Computed values

rSCAN gives cubic Ta2WMo (space group No. 225) a volume of 16.7 Å³ per atom.
r2SCAN meta-GGA gives rhombohedral SrLa2SnO6 (space group No. 148) (-1.5% uniaxial strain along [11-20]) a volume of 15.5 Å³ per atom.
r2SCAN meta-GGA predicts that orthorhombic CuVO3 (space group No. 63) has a volume of 13.8 Å³ per atom.
HSE06+D3(BJ) predicts that triclinic InS3 (space group No. 1) has a volume of 24.0 Å³ per atom.
PBEsol0 gives orthorhombic Ga3AlNAs3 (space group No. 25) a volume of 19.0 Å³ per atom.
Hartree-Fock predicts that rhombohedral Cs2KInCl6 (space group No. 148) has a volume of 36.8 Å³ per atom.
GFN1-xTB (tight binding) predicts that tetragonal Ga4PAs2Sb (space group No. 115) has a volume of 24.8 Å³ per atom.
DFT-LDA gives hexagonal Al4SiC4 (+2.25% uniaxial strain along [11-20]) a volume of 11.0 Å³ per atom. In experiments on unstrained Al4SiC4 (P63mc), the volume is 11.20 Å³/atom (298 K, diffraction).
SCAN gives trigonal NaLi2YP2 (space group No. 164) a volume of 17.5 Å³ per atom.
HSE06 hybrid DFT gives orthorhombic Ni2AuZn (space group No. 65) a volume of 13.0 Å³ per atom.
r2SCAN meta-GGA predicts that hexagonal CoNiP (space group P-62m) has a volume of 10.5 Å³ per atom.
PET-OMat-S+D3(BJ) (machine-learned potential) predicts that tetragonal Cs2SnCl5Br (space group No. 107) has a volume of 32.5 Å³ per atom.
CHGNet 0.3.0 (machine-learned potential) predicts that rhombohedral InAl4AsSb4 (space group No. 160) (-0.75% uniaxial strain along [11-20]) has a volume of 29.5 Å³ per atom.
PET-OMat-S (machine-learned potential) gives orthorhombic YNi2GeSb (space group No. 42) a volume of 17.9 Å³ per atom.
HSE06 hybrid DFT gives BaMoF6 (space group R-3) a volume of 23.5 Å³ per atom.
DFT (PBEsol) predicts that tetragonal Ba2TiS2Se2 (space group No. 139) has a volume of 25.8 Å³ per atom.
DFT (PBEsol) gives orthorhombic InAlS2 (space group No. 62) a volume of 23.0 Å³ per atom.
DFT (PBEsol) gives Ba3Mg2Cu2Bi4 (space group P-3m1) a volume of 31.2 Å³ per atom.
DFT (PBEsol) predicts that TeO2 (space group Fdd2) (+3% biaxial strain in the (001) plane) has a volume of 16.0 Å³ per atom. As measured, unstrained TeO2 (P41212) has a volume of 14.70 Å³/atom (diffraction).
DFT-LDA gives tetragonal MoPb2 (space group No. 140) a volume of 21.3 Å³ per atom.
DFT (PBEsol) predicts that rhombohedral Mg2SSe (space group No. 166) (-3% biaxial strain in the (0001) plane) has a volume of 18.0 Å³ per atom.
PET-OMat-S (machine-learned potential) gives trigonal B4P3Sb (space group No. 156) (-0.5% uniaxial strain along [1-100]) a volume of 13.3 Å³ per atom.
DFT-LDA predicts that trigonal Al3N2Sb (space group No. 156) has a volume of 14.8 Å³ per atom.
HSE06 hybrid DFT gives tetragonal TiNbVBi (space group No. 139) (+1% biaxial strain in the (100) plane) a volume of 18.1 Å³ per atom.
MACE-MPA-0 (machine-learned potential) predicts that tetragonal Au2Cu2Sn (space group No. 107) has a volume of 16.9 Å³ per atom.
DFT (PBEsol) gives orthorhombic Ga3AlSbAs3 (space group No. 38) a volume of 24.2 Å³ per atom.
r2SCAN meta-GGA gives monoclinic Fr2CsK3Br6 (space group No. 12) a volume of 43.0 Å³ per atom.
revTPSS predicts that rhombohedral Ca2SbI (space group No. 166) has a volume of 34.6 Å³ per atom.
HSE06+D3 gives hexagonal LaFBr2 (space group No. 194) (-0.75% uniaxial strain along [11-20]) a volume of 27.3 Å³ per atom.
r2SCAN meta-GGA gives rhombohedral Zr4N3 (space group No. 166) a volume of 13.9 Å³ per atom.
r2SCANh predicts that rhombohedral In2Ga2Al3As7 (space group No. 160) has a volume of 24.2 Å³ per atom.
r2SCAN meta-GGA predicts that Sc3GaN4 (space group C2/m) has a volume of 10.9 Å³ per atom.